DFT results

## AlCu$_{4}$Pr (Cmmm, orthorhombic)
r2SCAN results
E$_{f}$: -0.29 eV atom⁻¹

## (10$\bar{1}$) Cr$_{11}$Mo$_{5}$ surface (Pm, monoclinic)
r2SCAN+rVV10 results
γ$_{surf}$: 3.00 J m-2

## AlScCO (R$\bar{3}$m, rhombohedral)
r2SCAN, harmonic results
r2SCAN-calculated lowest optical vibrational frequency at Γ (minus sign for imaginary modes): 136 1/cm
largest vibrational wavenumber at the Brillouin-zone centre (r2SCAN, LO shift omitted): 759 1/cm
lowest cell-doubling phonon frequency (r2SCAN, negative if imaginary): 83 1/cm
largest-magnitude imaginary frequency in the r2SCAN phonon spectrum (shown as negative, 0 if none): 0 1/cm
max. phonon freq. (r2SCAN): 787 1/cm
mean vibrational frequency from the r²SCAN functional: 420 1/cm

## HfCu$_{2}$Ca$_{2}$S$_{5}$ (C2/m, monoclinic)
PBE0 results
static relative permittivity: 21.7

## SrSnP (P4/nmm)
r2SCAN results
E$_{f}$: -0.87 eV atom⁻¹

## rock-salt scandium monoselenide (Fm$\bar{3}$m, cubic)
r2SCAN results
spread of the SC gap Δ(k) over the FS (r2SCAN, incl. any SOC correction): 62 %
clean-limit London penetration depth (r2SCAN, with any spin-orbit correction): 51 nm
ξ$_{clean}$ (r²SCAN, incl. spin-orbit coupling correction, if any): 31 nm
Allen-Dynes logarithmic average frequency ω$_{ln}$ (r2SCAN, any SOC correction included): 8.0 meV

## BiSn$_{2}$Ga (Fm$\bar{3}$m, cubic)
r2SCAN+rVV10 results
mean atomic volume: 26.2 A^3/atom

## fcc iridium (Fm$\bar{3}$m, cubic)
r2SCAN, at 300 K with vibrations results
V(300 K) from r2SCAN with phonon contributions: 14.29 A^3/atom
measured: volume = 14.15 Å³/atom (diffraction)

## NbIBr3 (Immm), (112) surface
r2SCAN+rVV10 results
γ$_{surf}$: 0.21 J m-2

## (100) Hg$_{2}$MgTe$_{3}$ surface (Imm2, orthorhombic)
r2SCAN+rVV10 results
γ$_{surf}$: 0.33 J m-2

## orthorhombic zinc monoarsenide
Slack's formula on r2SCAN's elastic constants results
Slack-model lattice thermal conductivity κ$_{L}$ at 300 K: 5.4 W/m-K
measured: thermal conductivity = 2 W/(m K) (295 K, total conductivity measured at 2-400 K)

## Mg2Ni4C (I41/amd)
r2SCAN results
G-modulus: 70 GPa
Young's modulus (Y): 181 GPa

## chalcopyrite magnesium silicon arsenide
r2SCAN results
EPC constant λ at a p-type doping level of 0.1 holes/atom (r2SCAN): 0.72
logarithmic average frequency of the Eliashberg function α²F(ω) from r2SCAN with 0.1 doped holes per atom: 13.1 meV
T$_{c}$ (anisotropic, r2SCAN, 0.1 holes/atom): 5.6 K
r2SCAN superconducting transition temperature at a doping of 0.1 holes per atom: 5.0 K

## Al$_{2}$CaSe$_{2}$S$_{2}$ (R$\bar{3}$m, rhombohedral)
G0W0 from r2SCAN results
onset energy of fast electron-initiated impact ionization (G0W0): 8.3 eV
calculated G0W0 band gap used for the impact ionization rates: 3.61 eV
onset energy of fast impact ionization for holes (G0W0): 11.7 eV
hot-electron lifetime 15 eV above the conduction band edge (G0W0): 0.67 fs

## AgSbTeO$_{6}$ (P$\bar{3}$1c, trigonal)
r2SCAN results
κ$_{ph}$,a (300 K, r2SCAN BTE): 5.67 W/m-K
κ$_{lat}$,b (300 K, BTE, r2SCAN): 5.67 W/m-K
κ$_{ph}$ ∥ c (300 K, BTE, r2SCAN): 1.11 W/m-K
mean free path above which phonons carry half of the heat at 300 K (Boltzmann transport, r²SCAN): 7.8 nm
r2SCAN-BTE orientationally averaged lattice thermal conductivity at 300 K in the isotopically pure limit: 4.20 W/m-K
four-phonon scattering rate of heat-carrying phonons normalized to their total rate at 300 K (Boltzmann equation, r2SCAN functional): 17.8 %

## calcium plumbate (Pbam, orthorhombic)
r2SCAN+rVV10 results
E$_{f}$: -2.43 eV atom⁻¹

## NiHf$_{6}$Sb$_{2}$ (P$\bar{6}$2m, hexagonal)
the bands' velocities (r2SCAN, with PBEsol's spin-orbit correction) results
plasma frequency ω$_{p}$ (r²SCAN, with any spin-orbit correction): 3.27 eV

## NaZnSO$_{4}$F (C2/c, monoclinic)
the Bethe-Salpeter equation for an X-ray absorption spectrum (on r2SCAN's bands) results
BSE-calculated cross-section σ at the first peak of the fluorine K-edge NEXAFS spectrum: 1.37 Mb

## Nb$_{3}$Se$_{5}$Br$_{7}$ (P2$_{1}$/m, monoclinic)
r2SCAN+rVV10 results
density ρ: 5.03 g cm⁻³
energy relative to the most stable decomposition products: 10 meV/atom
atomisation energy per atom: 3.87 eV atom⁻¹

## SiN$_{2}$H$_{4}$F$_{2}$ (C2/m, monoclinic)
r2SCAN+D4 results
magnetic moment per atom: 0.00 μB/atom

## Sn$_{2}$InS$_{4}$ (R$\bar{3}$m, rhombohedral)
r2SCAN+rVV10 results
density ρ: 4.91 g cm⁻³
energy relative to the most stable decomposition products: 78 meV/atom
atomisation energy per atom: 3.64 eV atom⁻¹
DOS at E$_{F}$: 0.37 per eV per atom

## murdochite-type Ni6MnO8 (Fm-3m)
r2SCAN results
G-modulus: 91 GPa
Young's modulus (Y): 235 GPa

## CuTmO$_{2}$ (P3m1, trigonal)
DD-r2SCANH results
remark: 4f levels left out
calculated band gap: 3.02 eV

## AuLaO$_{2}$ (P6$_{3}$/mmc, hexagonal)
HSE06 with spin-orbit coupling results
E$_{inv}$ (HSE06, negative for inverted bands): 3.48 eV
E$_{g}$ (HSE06+SOC): 3.47 eV
topological gap (HSE06): 0.00 eV

## (110) indium monotelluride surface (I4/mcm, tetragonal)
PBEsol results
electron work function: 3.94 eV

## NbAg$_{3}$Te$_{4}$ (P$\bar{4}$3m, cubic)
r2SCAN+rVV10 results
G-modulus: 11 GPa
Young's modulus (Y): 29 GPa

## MoPr$_{6}$O$_{12}$ (R$\bar{3}$, rhombohedral)
r2SCAN results
G-modulus: 58 GPa
Young's modulus (Y): 153 GPa

## (10$\bar{1}$2) CrHoTeO$_{6}$ surface (P$\bar{3}$1c, trigonal)
r2SCAN+U+rVV10 results
remark: 4f levels left out
VBM depth below vacuum: 5.37 eV

## InGa2AlO6 (Pna21)
r2SCAN results
magnetic moment per atom: 0.00 μB/atom

## AgNb2Se4 (P3m1)
r2SCAN+rVV10 results
E$_{f}$: -0.83 eV atom⁻¹

## InLaO (P4/nmm, tetragonal)
Boltzmann equation in r2SCAN+rVV10 results
average frequency-normalised phonon broadening at 300 K from r2SCAN including dispersion interactions: 11.1 %

## Ga$_{2}$Zn$_{2}$O$_{5}$ (R3m, rhombohedral)
r2SCAN results
B$_{0}$: 184 GPa